Simulation summary

compound  space group  case  method  remark  result  measured
GaIn3Se4  #156  uniaxial strain ε = -1.2% along [1-100]  HSE06@PBE  -  calculated smallest direct gap 1.037 eV  -
GeSiO3  -  sheet, on the lattice of GeTiO3  DFT-PBEsol  -  ionization energy 5.65 eV  -
WSe2  -  2D sheet, +3% equibiaxial in-plane strain  DFT-PBE  -  calculated band gap 1.21 eV  -
Si2CGe  #156  +1% biaxial strain in (0001), no Poisson relaxation  PET-OMAD-S (machine-learned potential)  -  energy relative to the unstrained cell 2.038 meV/atom; mean in-plane stress, positive in tension 2.151 GPa  -
Ti2GaAl  Pmmm  -1% biaxial strain in the (001) plane  PET-OMAD-S (machine-learned potential)  -  volume 15.3 Å³ per atom  -
NbYO4  #4  ε_biax = -0.8% in the (100) plane  DFT-PBEsol  -  calculated smallest direct gap 2.800 eV  NbYO4 (C2/c): optical gap 4.4 eV (at an unstated temperature, from Tauc plots of transmittance, on a single crystal)
CrTiN2  P4/mmm  +3.6% uniaxial strain along [001]  PW91  -  density of states within about 0.2 eV of the Fermi level 0.359 states/eV per atom; mean Fermi velocity 5.378 10⁵ m/s; spin polarisation near the Fermi level -10.30 %; largest spin moment on one atom 2.284 μB  -
lonsdaleite-type Sn  -  -  DFT-PBE  -  volume 36.7 Å³ per atom  Sn (I41/amd): volume 27.05 Å³/atom (diffraction)
SnSi2GeO8  #3  -  HSEsol  -  calculated smallest direct gap 4.779 eV  -
FeNa2S2O6  #12  -  PBE+U  -  largest spin moment on one atom 3.760 μB  -
YAg4In  F-43m  -  vdW-DF  doubtful  density of states within about 0.2 eV of the Fermi level 0.074 states/eV per atom  -
Sc4AlN5  R-3m  +2.4% uniaxial strain along [0001]  DFT-PBEsol  -  mean transverse strain -0.386 %  -
TeSe5  P1  -3% uniaxial strain along [001], other dimensions held  DFT-PBEsol  without LO-TO splitting  highest zone-center phonon 207 cm⁻¹  -
CaSO4  F-43m  at 3 GPa  SCAN  -  volume 24.0 Å³ per atom  CaSO4 (Cmcm) at ambient pressure: volume 12.73 Å³/atom (diffraction)
MgZn3O4  Pmm2  +0.8% uniaxial strain along [100]  PBE+U  doubtful  hole mass (harmonic mean over directions) 0.738 m_e  -
FeSi  #191  -  PW91  -  magnetic moment 0.56 μB per atom  FeSi (phase not stated): saturation moment per atom 0.1 μB (5 K, disordered alloy, per Fe atom, magnetisation measurements)